Fe2P-type Mn2P (P-62m): calculated and measured properties

### Band gap
| source | value | notes |
|---|---|---|
| expt. | 0 eV | a metal, no gap |
| r2SCAN+rVV10 | 0.00 eV | calculated |
| DFT-r2SCAN | 0.00 eV | calculated |

### Volume
| source | value | notes |
|---|---|---|
| expt. | 12.26 Å³/atom | diffraction |
| DFT-r2SCAN | 12.44 Å³/atom | calculated |
| r2SCAN+rVV10 | 12.26 Å³/atom | calculated |

### Density
| source | value | notes |
|---|---|---|
| expt. | 6.32 g/cm³ | Fe2P type |
| r2SCAN+rVV10 | 6.36 g/cm³ | calculated |
| DFT-r2SCAN | 6.27 g/cm³ | calculated |